First-principles data

Experiment gives Ag2WO4 (Fd-3m) a band gap of 3.21 eV (powder, diffuse reflectance). We ran HSE06 on gamma-Ag2WO4 (Fd-3m) and found that its computed min. direct gap is 3.30 eV and its computed fundamental gap including spin–orbit effects is 3.21 eV.

Measurements on AlTaO4 (C2/m) find a volume of 11.73 Å³/atom (diffraction). When AlTaO4 (C2/m) is calculated with r2SCANh, the mean atomic volume is 11.7 Å^3/atom.

We ran HSE06 on Gd2MgZrO6 (R3) and found that its ε_inf is 3.89, its min. optical phonon freq. (Γ point) is 123 cm^-1 and its top of the phonon spectrum at Γ with the LO–TO correction applied is 685 cm^-1.

When a (10-11)-oriented hexagonal Nb9B2N8 surface (P-6m2) is calculated with r2SCAN, the surface formation energy is 2.67 J m-2.

When rhombohedral MoSiN3H (R3m) is calculated with HSE06, the computed min. direct gap is 2.62 eV.

When tetragonal Fe2Co2BeAs2 (I4/m) is calculated with r2SCAN, the D_calc is 7.47 g/cm^3, the decomposition energy (negative if stable) is 197 meV atom⁻¹, the cohesive energy is 4.09 eV/atom and the total DOS at the Fermi energy is 0.56 per eV per atom.

When a (101)-oriented tetragonal Li6Ba8Mg2NF23 surface (I4/mmm) is calculated with r2SCAN (remark: about 1.0 eV more on a face of like energy), the semilocal IP is 2.69 eV and the electron affinity χ from a semilocal functional is -0.19 eV.

When tetragonal Cd2SbI (I-42d) is calculated with r2SCAN+rVV10, the mean atomic volume is 37.1 Å^3/atom.

When Mg7Zn3O10 (Cmmm) is calculated with HSE06, the HSE06 Fermi surface complexity factor for electrons is 1, the effective mass m* of electrons along the axis of smallest mass from the HSE06 hybrid functional is 0.31 m_0, the maximum eigenvalue of the electron effective mass tensor at the HSE06 level is 0.32 m_0, the smallest HSE06-calculated vertical energy difference between the electron band and the next band near the CB edge is 2.1 eV, the assured HSE06 conduction-band complexity factor is 1 and the assured m*_DOS,e (HSE06) is 0.31 m_0.

When Cu4Hf7S16 (R-3m) is calculated with HSE06, the computed electronic band gap is 0.94 eV.

We ran r2SCAN on rhombohedral CuThNS (R-3m) and found that its bulk elastic modulus is 121 GPa.

When a (010)-oriented triclinic Be6PbGe5P12 surface (P1) is calculated with r2SCAN, the surface formation energy is 1.00 J m-2.

When tetragonal Pt8Cu (I4/mmm) is calculated with r2SCAN, the D_calc is 20.09 g/cm^3, the decomposition energy (negative if stable) is 15 meV atom⁻¹, the cohesive energy is 5.54 eV/atom and the total DOS at the Fermi energy is 1.07 per eV per atom.

When triclinic MnGa3O6 (P-1) is calculated with HSE06, the computed min. direct gap is 3.44 eV, the D_calc is 5.51 g/cm^3 and the decomposition energy (negative if stable) is 12 meV atom⁻¹.

When trigonal TaPt9Ga2 (P-3m1) is calculated with r2SCAN, the D_calc is 18.93 g/cm^3, the decomposition energy (negative if stable) is 10 meV atom⁻¹, the cohesive energy is 5.98 eV/atom and the total DOS at the Fermi energy is 0.37 per eV per atom.

When a (110)-oriented monoclinic FeRh6B3 surface (Cm) is calculated with r2SCAN, the surface formation energy is 2.10 J m-2.